Simulation summary

compound	symmetry	method	result	measured
TaCsSe₃	Cmc2₁, #36	HSE06	calculated E_gap 0.45 eV	-
Si₂BON₃	R32, #155	r²SCAN	ρ 2.48 g/cm³; signed distance to the hull of all other phases (positive above) 40 meV atom⁻¹; cohesive energy Ec 6.34 eV atom⁻¹	-
MoN	R-3m, #166	r²SCAN	formation enthalpy -0.41 eV atom⁻¹	MoN (phase not stated): formation enthalpy = -17 kcal/mol, or -0.369 eV/atom
VNa₃O₄	R3c, #161	HSE06	calculated minimum direct energy gap 5.43 eV	-
NaCuSnTe2	P4/nmm	r2SCAN+rVV10	volume 26.3 Å^3/atom	-
Bi₂Au₃Rb₃	R-3m, #166	r²SCAN	ρ 7.61 g/cm³; signed distance to the hull of all other phases (positive above) -15 meV atom⁻¹; cohesive energy Ec 2.58 eV atom⁻¹	-
Mg2CdP2	P3m1	r2SCAN+rVV10	magnetization M 0.00 μ_B/atom	-
K2ZnPtF6	Fm-3m	r²SCAN	max. atomic moment 1.31 μ_B; magnetization 0.00 T; energy advantage of parallel spin alignment over the best alternative arrangement -31 meV per magnetic atom	-
AsSeI	C2, #5	r2SCAN+rVV10	volume 30.0 Å^3/atom	AsSeI (P21/c): volume = 30.09 Å³/atom (diffraction)
AgCsC₂	P4₂/mmc, #131	r2SCAN+rVV10	shear modulus 11 GPa; E-modulus 29 GPa	-
Sr2NiPoO6	Fm-3m	r2SCAN+U	formation enthalpy -1.96 eV atom⁻¹	-
NaKSO₄	Ama2, #40	HSE06	calculated minimum direct energy gap 6.71 eV; ρ 2.38 g/cm³	-